Computed values

| crystal | space group | system | theory | remark | result | experimental value |
|---|---|---|---|---|---|---|
| Sc3HfAg4 | P4/mmm | - | MACE-MPA-0 (machine-learned potential) | - | elastic stiffness c44 49.42 GPa; polycrystalline Poisson's ratio ν (Hill average) 0.322 | - |
| monoclinic BaAg2IrF8 | P2/m | - | PBEsol | - | E_form -1.87 eV/atom | - |
| MgCdS2 | P3m1 | - | rSCAN | - | calculated band gap 2.45 eV | - |
| triclinic C9H8INO2S | P-1 | - | r²SCAN+D3(BJ) | - | mean atomic volume 11.9 Å³ per atom | volume 12.69 Å³/atom (298 K, diffraction) |
| DyPdAl2 | Cmcm | - | HSE06 | - | calculated band gap 0.00 eV | - |
| orthorhombic FeIr3Ni2 | Cmmm | - | r2SCAN | - | bulk modulus 271 GPa | - |
| hexagonal Zr3IrCoNiAl3 | P-6 | (0001) biaxial strain, ε = +1.2% | r2SCAN | - | average DOS within approximately ±0.2 eV of the Fermi level 0.473 states/eV per atom; half-trace of the in-plane stress tensor (compression negative) 1.703 GPa | - |
| Hf2FePtSb2 | I-42d | +2.4% biaxial strain in the (001) plane | HSE06 | - | calculated band gap 1.46 eV | - |
| MoW2Ge | Ama2 | - | PET-OMat-S (machine-learned potential) | without LO-TO splitting | maximum zone-center phonon frequency (no LO-TO splitting) 283 1/cm | - |
| trigonal ScAl3S4F4 | P3m1 | - | r²SCAN+D3(BJ) | - | calculated minimum direct band gap 3.835 eV | - |
| cubic CrIn12 | Im-3 | - | SevenNet-l3i5 (machine-learned potential) | not the ground state | lowest zone-centre optic mode frequency (negative when imaginary) 27.92 1/cm | - |
| orthorhombic Hf3Zr2TiCu6 | Cmm2 | - | PET-MAD-S 1.6 (machine-learned potential) | - | mean atomic volume 16.5 Å³ per atom | - |
| orthorhombic Cr3Rh13 | Amm2 | P = 4 GPa | PBEsol | - | average DOS within approximately ±0.4 eV of the Fermi level 1.156 states/eV per atom; spin polarization near EF 7.41 % | - |
| Sn3GeS4 | R3m | - | PBEsol | - | E_form -0.40 eV/atom | - |
| Ca4Sn2S3O5 | Pm | +1% biaxial strain in the (001) plane | WC | doubtful | hole eff. mass (directional harmonic avg.) 0.773 m_e | - |
| 2H-LiTaSe2 | P63/mmc | - | optB88-vdW | - | bulk modulus 73 GPa | - |